Simulation summary

PBE gives scandium tantalate (Cmmm) (-2.4% (001) biaxial strain) a volume of 11.8 Å^3/atom.
revPBE predicts that NiZrO3 (R3c) (remark: doubtful: it includes the strain energy of another functional's geometry) has a formation enthalpy of -2.29 eV atom⁻¹.
r2SCAN predicts that Sc2BiAlO6 (R3) (remark: doubtful: it includes the strain energy of another functional's geometry) has a formation enthalpy of -2.98 eV atom⁻¹.
PET-OMAD-S+D3(BJ) (machine-learned potential) predicts that Zn3SeTe2 (P3m1) has a C44 of 20.14 GPa, a Poisson's ratio (Voigt–Reuss–Hill average) of 0.313, an isotropic aggregate VP of 3.950 km/s, a transverse sound velocity vt of the polycrystalline aggregate of 2.061 km/s and a Debye temperature from elastic wave velocities of 234.2 K.
r2SCAN predicts that Pb2ZrFeO6 (Fm-3m) has a magnetization M of 0.20 μB per atom.
PET-OMat-S (machine-learned potential) predicts that NaCl-type tin antimonide has a Voigt–Reuss–Hill shear modulus of 25.27 GPa, a Young's modulus E in the Hill approximation of 64.57 GPa, a C11 of 124.5 GPa, a C12 of 10.39 GPa, a C44 of 13.60 GPa and a Poisson's ratio (Voigt–Reuss–Hill average) of 0.278.
Stillinger-Weber (force field) gives CdHg2ZnS4 (Amm2) (+4.5% biaxial strain in the (100) plane, other dimensions held) a strain energy Es of 45.23 meV atom⁻¹ and a half-trace of the in-plane stress tensor (compression negative) of 6.360 GPa.
HSE06 predicts that ordered Sc0.5Ga0.25Al0.25N (Cm) has a calculated lowest direct bandgap of 2.681 eV.
optB88-vdW gives Sc2AlGaO6 (Cm) (remark: doubtful) a harmonic average of the effective mass of holes over crystal directions of 2.362 m_0.
Stillinger-Weber (force field) predicts that Hg3Zn3S5Se (P3m1) has a bulk elastic modulus of 81 GPa.
PBEsol gives aluminum nitride (P63/mmc) a CBM effective mass of 0.44 m_0.
PBE predicts that Pb5C4Ge (R3m) has a formation enthalpy of 1.29 eV atom⁻¹.
PBEsol gives InGa2YN4 (P3m1) a volume of 14.0 Å^3/atom.
PBEsol predicts that RuNi3Si8 (C2/m) has a formation enthalpy of -0.46 eV atom⁻¹.
optB88-vdW gives copper(I) oxide (Pn-3m) (+2.4% (111) biaxial strain) a wavenumber of the lowest-lying optical phonon at the Brillouin zone centre (negative if imaginary) of -53.91 cm^-1.
PBE predicts that TiGeO4 (Pmmm) (uniaxial strain ε = +2% along [100]) has a CBM effective mass of 0.44 m_0.
PBE+D3(BJ) gives Sn3S4Se2 (P-3m1) a CBM effective mass of 0.34 m_0.
BLYP gives Fe2Tl (Cmmm) (remark: not the ground state; doubtful: it includes the strain energy of another functional's geometry) a formation enthalpy of 0.75 eV atom⁻¹.
revPBE+D3(BJ) predicts that 1T-SnSe2 (P-3m1) has a wavenumber of the lowest-lying optical phonon at the Brillouin zone centre (negative if imaginary) of 131.9 cm^-1.
PBEsol predicts that Ba2SrTi3O9 (Cm) (+0.75% (001) biaxial strain) has a longest Ba bond length in the first coordination shell of 2.913 angstrom and a strain component in the direction normal to (001) of -0.692 %.
PBEsol gives CsRbSnF6 (P-3m1) (ordered, space group P-3m1, 100% unlike pairs) a Γ-point frequency of the computational cell's topmost phonon branch of 544.3 cm^-1 and an energy relative to the P3m1 ordering of -0.014 meV atom⁻¹.
r2SCAN predicts that ordered Sn0.5Ge0.5 (P63mc) has a bulk elastic modulus of 55 GPa.
PBEsol gives Cu2SiO4 (Fd-3m) a mean density of states in a window of roughly ±0.4 eV centred on EF of 0.626 states/eV per atom, a spin polarization near EF of -80.58 % and a maximum site-projected spin moment of 0.612 μ_B.
PBE+D3(BJ) predicts that MoPBr (P-6m2) has a lattice parameter a of 3.189 angstrom, a c-axis length of 12.16 angstrom, a ρ_calc of 6.415 g/cm3, a ⟨dNN⟩ of 2.534 angstrom, a shortest bond length from Mo to its first coordination sphere of 2.437 angstrom and a longest Mo bond length in the first coordination shell of 2.630 angstrom.
PBE predicts that ordered EuS0.5Te0.5 (P4/mmm) has a Fermi velocity averaged over the Fermi surface of 1.291 10⁵ m/s and a maximum site-projected spin moment of 6.603 μ_B.
r2SCAN gives delta′-niobium nitride a volume of 10.7 Å^3/atom. Measurements on it find a volume of 10.55 Å³/atom (diffraction).
LDA gives KMgSb (P4/nmm) (-3% biaxial strain in the (001) plane) a lattice parameter a of 4.579 angstrom, a c-axis length of 8.243 angstrom, a ρ_calc of 3.559 g/cm3, a ⟨dNN⟩ of 3.059 angstrom, a shortest bond length from K to its first coordination sphere of 3.460 angstrom and a longest K bond length in the first coordination shell of 3.720 angstrom. When unstrained KMgSb (P4/nmm) is measured, a = 4.812, c = 8.202 Å.
PBEsol gives Rh2NiCu2Al5 (C2/m) a mean density of states in a window of roughly ±0.2 eV centred on EF of 0.311 states/eV per atom.
rSCAN gives a 2D sheet of ordered In0.5Ga0.5Te a calculated lowest direct bandgap of 1.788 eV.
PBE gives ordered Mg2Si0.5Ge0.5 (R-3m) (-0.8% (0001) biaxial strain) a strain component in the direction normal to (0001) of 0.340 %.
PBEsol gives a 2D sheet of AgGaSSe (lattice fixed to that of InGaSSe) a mean density of states in a window of roughly ±0.2 eV centred on EF of 0.588 states/eV per atom.
PBEsol predicts that Co3Ni5B4 (Amm2) has a mean density of states in a window of roughly ±0.4 eV centred on EF of 0.918 states/eV per atom, a spin polarization near EF of -20.28 % and a maximum site-projected spin moment of 0.607 μ_B.